DFT results

When AgSc4AlSe8 [P-42m] (+2.4% uniaxial strain along [100]) is calculated with HSE06, the volume is 29.6 Å³/atom.
When Ta7Cr [R-3m] is calculated with SevenNet-l3i5 (machine-learned potential), the volume is 17.6 Å³/atom.
We ran PBEsol on Sr3RuO6 [C2/m] (-0.5% uniaxial strain along [100]) and found that its net magnetic moment is 0.20 μB/atom.
We ran r2SCAN on Au₄Pd₃Ti₂ [C2/m, monoclinic] and found that its density of states within about 0.2 eV of the Fermi level is 0.425 states/eV per atom.
When B2Pu (P6/mmm) is measured, the volume is 11.57 Å³/atom (diffraction). When AlB2-type B₂Pu is calculated with LDA (remark: not the ground state), the volume is 10.6 Å³/atom.
We ran PET-OMat-S (machine-learned potential) on InLi₂Ni [F4̄3m, cubic] and found that its lowest optical phonon at the zone centre (negative if imaginary) is 153.7 cm⁻¹.
We ran PBEsol on AuCu5Sn2 [Pmm2] and found that its volume is 14.7 Å³/atom.
We ran r2SCAN on Pd₈SSe [P4̄, tetragonal] (under uniaxial strain of -1.6% in the [100] direction) and found that its density of states within about 0.2 eV of the Fermi level is 0.477 states/eV per atom, its energy relative to the unstrained cell is 1.552 meV/atom and its uniaxial stress, positive in tension is -2.022 GPa.
In experiments on unstrained O2Zr (monoclinic, P21/c), the smallest direct gap is 5.3 eV (electron energy loss spectroscopy). When O₂Zr [Pca2₁, orthorhombic] (strained +4.5% in shear between [010] and [100]) is calculated with BLYP, the computed smallest direct gap is 3.962 eV.
We ran PBEsol on GeN₈Sn₅ [R3̄m, rhombohedral] and found that its volume is 12.6 Å³/atom.
We ran LDA on Al₂CaCd₂Mg [P3̄m1, trigonal] and found that its density of states within about 0.2 eV of the Fermi level is 0.403 states/eV per atom.
When As₄IrRh₃Ti₄ [P4̄3m, cubic] (lattice fixed to that of Hf₄IrRh₃As₄) is calculated with r2SCAN, the elastic constant C44 is 65.58 GPa, the Poisson's ratio (Hill average) is 0.296, the longitudinal speed of sound in a polycrystal is 4.951 km/s, the transverse speed of sound in a polycrystal is 2.666 km/s and the elastic Debye temperature is 335.3 K.
We ran EAM (force field) on Co₅CuTi₆ [Cmmm, orthorhombic] ((100) plane strained biaxially by -2%) and found that its volume is 13.9 Å³/atom.
Experiment gives unstrained HgSe (F-43m) a band gap of 0.0 eV (zero-gap material). When tiemannite (HgSe) (strained +3.6% in shear between [110] and [001]) is calculated with r2SCAN, the computed band gap is 0.00 eV.
We ran HSE06+D3 on C₂H₄N₂Se₂ [P2₁/c, monoclinic] and found that its computed band gap is 2.63 eV.
We ran vdW-DF-C09 on Ba₂O₆PbTi [Fm3̄m, cubic] (under biaxial strain of +3% in the (001) plane, other dimensions fixed) and found that its hole mass (harmonic mean over directions) is 1.289 m_e, its energy relative to the unstrained cell is 25.02 meV/atom and its mean in-plane stress, positive in tension is 8.682 GPa.
When NbTaW₆ [P4/mmm, tetragonal] is calculated with r2SCAN, the volume is 16.4 Å³/atom.
When IrRhW₆ [Pm3̄, cubic] is calculated with r2SCAN, the density of states within about 0.2 eV of the Fermi level is 0.946 states/eV per atom.
When S₄SbSr [P1̄, triclinic] is calculated with r2SCANh, the computed smallest direct gap is 1.833 eV.
When GeMgPb₂Te₄ [Cmmm, orthorhombic] (at 6 gigapascals) is calculated with r2SCAN, the longest distance from Pb to its first shell of neighbours is 3.042 Å and the change in volume is -10.11 %.
When unstrained CdSe (P63mc) is measured, the hole mass is 0.6 m_e. When unstrained CdSe (sphalerite, F-43m) is measured, the band gap is 1.7 eV (300 K, direct). When zinc-blende CdSe ((110) plane strained biaxially by +0.8%) is calculated with HSE12s, the computed smallest direct gap is 1.544 eV and the hole mass (harmonic mean over directions) is 0.306 m_e.
When GeSi₂W₂Zr [Amm2, orthorhombic] is calculated with PET-OMAD-S (machine-learned potential), the lowest optical phonon at the zone centre (negative if imaginary) is 43.16 cm⁻¹.
As measured, BaBiO3 (C2/m) at ambient pressure has a volume of 16.42 Å³/atom (diffraction). We ran r2SCAN on BaBiO₃ [Pm3̄m, cubic] (at 6 gigapascals) and found that its volume is 16.0 Å³/atom.
We ran r2SCAN+D3(BJ) on HfSeTe₅Zr [Pm, monoclinic] and found that its volume is 28.5 Å³/atom.
When Cu₂Rh₇Sr₃ [R3̄m, rhombohedral] (at 5 gigapascals) is calculated with r2SCAN, the lattice constant a is 5.312 Å, the lattice constant c is 25.23 Å, the density is 8.968 g/cm³, the mean distance to the nearest neighbour is 2.679 Å, the shortest distance from Rh to its first shell of neighbours is 2.535 Å and the longest distance from Rh to its first shell of neighbours is 2.677 Å.
When Cd₂HgS₄Zn [I4̄2m, tetragonal] is calculated with r2SCAN, the formation energy is -0.69 eV/atom.
When Ga₄GdGe₂Ni [R3̄m, rhombohedral] is calculated with PBEsol+DMFT, the largest lasting moment of a d shell in the paramagnet is 0.000 μB, the largest instantaneous moment of a d shell is 0.968 μB and the mass enhancement of the quasiparticles is 1.031.
We ran HSE06 on a sheet of ScGeBiTe4 (+0.75% biaxial strain in its plane) and found that its computed smallest direct gap is 1.250 eV, its hole mass (harmonic mean over directions) is 0.443 m_e, its energy relative to the unstrained cell is 0.787 meV/atom and its mean in-plane stress, positive in tension is 0.843 N/m.
When Ag₂HgSe₂SnTe₂ [C2, monoclinic] is calculated with PBEsol (remark: without LO-TO splitting), the highest zone-center phonon frequency is 212 cm-1.
When Ba₂GeO₁₄Si₃Zn₄ [Pm, monoclinic] is calculated with HSE06+BSE, the refractive index at 589 nm with excitons is 1.761.
We ran vdW-DF3-opt2 on Al4BN4Sb [R3m] and found that its density of states within about 0.2 eV of the Fermi level is 0.102 states/eV per atom.
We ran PBEsol on Co₃Ge₄Ni [Pm, monoclinic] and found that its volume is 12.8 Å³/atom.